{"compound": "Cr2AlTlO8", "space_group": "C2/m", "method": "r2SCAN+rVV10", "magnetic moment per atom [Bohr magnetons per atom]": 0.00}
{"compound": "K2Na3Te3", "space_group": "I4/m", "method": "r2SCAN+rVV10", "magnetic moment per atom [Bohr magnetons per atom]": 0.00}
{"compound": "Mn5MgAs4", "space_group": "P-4m2", "method": "r2SCAN meta-GGA", "remark": "the magnetic order is undecided", "magnetic moment per atom [Bohr magnetons per atom]": 0.50}
{"compound": "PtTe", "space_group": "P-3m1", "method": "r2SCAN+rVV10", "magnetic moment per atom [Bohr magnetons per atom]": 0.00}
{"compound": "PtAcGe", "space_group": "P-6m2", "method": "r2SCAN meta-GGA", "magnetic moment per atom [Bohr magnetons per atom]": 0.00}
{"compound": "NiTi2", "space_group": "Cmmm", "method": "r2SCAN meta-GGA", "magnetic moment per atom [Bohr magnetons per atom]": 0.00}
{"compound": "Ag3Hf4", "space_group": "I4/mmm", "method": "r2SCAN meta-GGA", "magnetic moment per atom [Bohr magnetons per atom]": 0.00}
{"compound": "L10 PtCo", "method": "DFT (PBEsol)", "magnetic moment per atom [Bohr magnetons per atom]": 1.11, "expt.": "net moment = 1.2 μB/atom"}
{"compound": "AuKS2", "space_group": "P2/c", "method": "HSEsol", "magnetic moment per atom [Bohr magnetons per atom]": 0.00}
{"compound": "MoGaO3", "space_group": "R3c", "method": "r2SCAN+U", "magnetic moment per atom [Bohr magnetons per atom]": 0.60}
{"compound": "Sc3Ti5Nb8", "space_group": "Pm-3m", "method": "r2SCAN meta-GGA", "magnetic moment per atom [Bohr magnetons per atom]": 0.18}
{"compound": "CrCoTe", "space_group": "F-43m", "method": "r2SCAN meta-GGA", "magnetic moment per atom [Bohr magnetons per atom]": 1.00}
{"compound": "CrLi3H2O2", "space_group": "Cmmm", "method": "r2SCAN meta-GGA", "magnetic moment per atom [Bohr magnetons per atom]": 0.00}
{"compound": "Sc2BiCsSe6", "space_group": "Cm", "method": "HSE06+D3", "magnetic moment per atom [Bohr magnetons per atom]": 0.00}
{"compound": "Ba2Cd", "space_group": "I4/mmm", "method": "r2SCAN meta-GGA", "magnetic moment per atom [Bohr magnetons per atom]": 0.00}
{"compound": "SnZnLi5Sb", "space_group": "R3m", "method": "r2SCAN+rVV10", "magnetic moment per atom [Bohr magnetons per atom]": 0.00}